Computed values

Compound & Space group & System & Theory & Remark & Result & observed \\
\hline
Ga$_{2}$CaGe & No. 123 & - & PET-MAD-S 1.6 (machine-learned potential) & - & average volume per atom 19.8 A^3/atom & - \\
AlPtCoTi & No. 119 & - & r2SCAN & - & DOS within ~0.4 eV of E$_{F}$ 0.476 states/eV per atom & - \\
TaLi$_{3}$O$_{4}$ & No. 12 & (010) slab, 4.6 Å thick film & mBEEF & - & electron affinity (EA) 4.85 eV & - \\
Mn$_{3}$CrTa$_{2}$ & No. 166 & point defect Zn$_{\mathrm{Mn}}$, dopant: Zn, 16.7% & PBEsol & doubtful: two programs disagree under PBEsol & net spin magnetisation per cell 0.000 μ_B; largest local spin magnetic moment μ$_{spin}$ 0.000 μ_B & - \\
SiS & No. 36 & atomically thin sheet, N = 4 layers & HISS & doubtful: the cells may differ in a second way, such as a distortion that only some of them made, so their differences needn't come from the stated change & calculated E$_{g}$ 1.17 eV & - \\
NbW4S8Se2 & Cm & sheet, 1 layer & SG4 & - & workfunction 5.49 eV & - \\
IrZr$_{2}$P & No. 11 & - & r2SCAN & - & formation enthalpy -1.20 eV atom⁻¹ & - \\
ordered ZnSe$_{0.5}$Te$_{0.5}$ & No. 122 & (110) slab, 14.5 Å thick film & N12-SX & - & electron affinity (EA) 3.22 eV & - \\
AuAgCs$_{6}$O$_{2}$ & No. 187 & - & vdW-DF-cx & doubtful & harmonic average of the effective mass of holes over crystal directions 7.090 m_0 & - \\
Ta5As2P3 & P-6m2 & - & HSE06 & - & DOS within ~0.4 eV of E$_{F}$ 0.116 states/eV per atom & - \\
CuBi & - & Ge substituting for Bi (11-fold site) in a sheet, 1 in 16 & PET-OMat-S (machine-learned potential) & - & substitution energy E$_{sub}$ 0.32 eV & - \\
RhRuCa$_{2}$O$_{6}$ & No. 12 & (110) slab, 5.9 Å thick film & PBEsol & - & surface formation energy 1.51 J/m² & - \\
TiNbCSn & P-3m1 & - & r2SCAN & - & DOS within ~0.4 eV of E$_{F}$ 0.485 states/eV per atom & - \\
In$_{2}$Sc$_{3}$Mg & No. 123 & (110) slab, 5.0 Å thick film & MACE-MPA-0 (machine-learned potential) & - & surface formation energy 0.89 J/m² & - \\
In$_{2}$Pt$_{3}$ & No. 194 & point defect Be$_{\mathrm{Pt}}$, substitution level 1/24 & v2-sregTM & - & DOS within ~0.4 eV of E$_{F}$ 0.254 states/eV per atom & - \\
BaCaIr2N2 & P-4m2 & - & AM05 & - & DOS within ~0.4 eV of E$_{F}$ 0.387 states/eV per atom & - \\
Si$_{3}$Ge$_{2}$Sn & No. 8 & (010) slab, 4.0 Å film with H-terminated surfaces & PBEsol & - & ionization energy 4.94 eV & - \\
RuV$_{2}$Ti & No. 216 & (110) slab, 6.4 Å thick film & PBEsol & - & DOS within ~0.2 eV of E$_{F}$ 1.428 states/eV per atom & - \\
AuPdBa$_{4}$ & No. 15 & (001) slab, 9.5 Å thick film & SevenNet-l3i5 (machine-learned potential) & - & surface formation energy 0.12 J/m² & - \\
GaInPSb & No. 156 & - & r2SCAN & - & lattice constant a 4.226 Å; lattice parameter c 7.091 Å & - \\
RbScHgF6 & P312 & - & evGW0@r2SCAN & - & calculated largest energy gap near the Fermi level 7.509 eV; calculated E$_{LUMO}$ − E$_{HOMO}$ 7.509 eV & - \\
AgCuCs$_{2}$O$_{2}$ & No. 69 & - & r2SCAN & - & electron band mass 0.42 m_0 & - \\
ScYAs$_{2}$O$_{8}$ & No. 119 & neutral point defect H$_{\mathrm{i}}$, pure-element reservoirs, 36-atom supercell & LDA & doubtful: it includes the strain energy of another functional's geometry & energy of formation 0.72 eV & - \\
Ga$_{4}$In$_{6}$As$_{3}$P$_{5}$Sb$_{2}$ & No. 8 & - & SevenNet-l3i5+D3(BJ) (machine-learned potential) & - & polycrystalline shear modulus in the Voigt-Reuss-Hill approximation 23.81 GPa; Young's modulus E in the Hill approximation 62.76 GPa; highest Γ-point phonon frequency of the simulation cell 338.5 cm⁻¹; mixing energy relative to In$_{3}$Ga$_{2}$P$_{4}$Sb and In$_{3}$Ga$_{2}$As$_{4}$Sb in the R3m structure -0.812 meV/atom; Poisson's ratio (Hill) 0.318; Vickers hardness predicted by an empirical model 3.596 GPa & - \\
UBaTe$_{4}$ & No. 12 & - & PBEsol & - & lattice constant a 15.91 Å; lattice parameter b 6.246 Å; lattice parameter c 10.20 Å; D$_{calc}$ 7.525 g cm⁻³; average nearest-neighbour interatomic distance 3.097 Å; ∠(a, c) of the conventional cell 129.6 deg & b = 6.304 Å (100 K, X-ray diffraction, on the paper's own axes) \\
Al$_{4}$Pt$_{2}$WTi & No. 25 & neutral point defect V$_{\mathrm{Al}}$ (site 2 of 4), pure-element reservoirs, 32-atom supercell & PBEsol & - & energy of formation 2.41 eV & - \\
Ag2Ga2SSe3 & C2 & - & HSE06 & - & calculated E$_{g}$ 1.62 eV & - \\
Pt$_{2}$MoSi$_{3}$ & No. 26 & neutral point defect V$_{\mathrm{Pt}}$ (10-fold site), calculated in a cell of 24 atoms & r2SCAN & - & DOS within ~0.4 eV of E$_{F}$ 0.250 states/eV per atom & - \\
CaCu3 & R-3m & - & r2SCAN & - & DOS within ~0.2 eV of E$_{F}$ 0.379 states/eV per atom; average Fermi velocity 7.485 10⁵ m/s & - \\
PdCo$_{2}$Fe$_{3}$ & No. 123 & - & PET-OMat-S (machine-learned potential) & - & formation enthalpy -0.03 eV atom⁻¹ & - \\
BiSnSbTe$_{4}$ & No. 10 & atomically thin sheet, thickness 1 layer & rev-vdW-DF2 & - & ionization energy 5.14 eV & - \\
AgScCa$_{2}$Te$_{4}$ & No. 10 & - & r2SCAN & doubtful & electron band mass 0.48 m_0 & - \\